With r²SCAN, we obtain for Ti3C2O in C2/m an atomic volume of 10.0 Å³ per atom.
Calculations on NbPt2Se3 in P21/m with r2SCAN+rVV10 yield an atomic volume of 21.5 Å³ per atom.
Calculations on TiBr2 in P-3m1 with r2SCAN+U+rVV10 yield an atomic volume of 27.2 Å³ per atom.
With r²SCAN, we obtain for a chemically disordered alloy of CuAl0.375Ga0.625S2 in I-42d an atomic volume of 18.5 Å³ per atom.
Calculations on a random alloy of Al3CoC3 in R-3m with r²SCAN yield an atomic volume of 11.1 Å³ per atom.
With r²SCAN, we obtain for Li3Sb2(PO4)3 in P21/c an atomic volume of 12.9 Å³ per atom.
Calculations on a chemically disordered alloy of SrSi0.125Ge0.875O3 in C2/c with r²SCAN yield an atomic volume of 15.8 Å³ per atom.
Calculations on MgCuAs in P4/nmm with r²SCAN yield an atomic volume of 16.4 Å³ per atom. In experiments on it, the volume is 16.31 Å³/atom (diffraction).
Calculations on a chemically disordered alloy of YTi0.25V0.75O3 in Pnma with r2SCAN+U yield an atomic volume of 11.4 Å³ per atom.
Calculations on a chemically disordered alloy of HfRh0.5Co0.5 in Pm-3m with r²SCAN yield an atomic volume of 16.7 Å³ per atom.
With r2SCAN+rVV10, we obtain for W2Se3S in P-6m2 an atomic volume of 20.0 Å³ per atom.
With r2SCAN+rVV10, we obtain for a random alloy of Pb0.491Mg0.509S in Fm-3m an atomic volume of 22.1 Å³ per atom.
With r²SCAN, we obtain for SrPtIn6 in P4/mmm an atomic volume of 25.9 Å³ per atom.
Calculations on a random alloy of AuAl1.476In0.524 in Fm-3m with r²SCAN yield an atomic volume of 19.5 Å³ per atom.
With r²SCAN, we obtain for Sc6N5 in C2/m an atomic volume of 12.6 Å³ per atom.
With r2SCAN+rVV10, we obtain for a random alloy of Nb3Te2S2 in P63/m an atomic volume of 22.6 Å³ per atom.
With r²SCAN, we obtain for a chemically disordered alloy of Ca2Ru0.5Sb1.5O7 in Fd-3m an atomic volume of 12.5 Å³ per atom.
With r²SCAN, we obtain for a chemically disordered alloy of La0.5Bi0.5VO4 in I41/amd an atomic volume of 14.8 Å³ per atom.
Calculations on a random alloy of RuAl0.233Ga0.767 in Pm-3m with r²SCAN yield an atomic volume of 13.4 Å³ per atom.
With r2SCAN+rVV10, we obtain for Ge3Te2Se in P3m1 an atomic volume of 25.6 Å³ per atom.
With r²SCAN, we obtain for a chemically disordered alloy of PdSeS (50% S) in P42/m an atomic volume of 18.7 Å³ per atom.
Calculations on a chemically disordered alloy of InGaSe (10.4% In) in P63/mmc with r2SCAN+rVV10 yield an atomic volume of 25.1 Å³ per atom.
With r²SCAN, we obtain for a chemically disordered alloy of (Y0.979Sb0.021)2O3 in Ia-3 (remark: The cell didn't keep the structure that is given, since the atoms of one kind of site moved 0.13 Å together, so its values are those of a distorted form) an atomic volume of 15.0 Å³ per atom.
Calculations on CaPd2As2 in I4/mmm with r²SCAN yield an atomic volume of 18.9 Å³ per atom.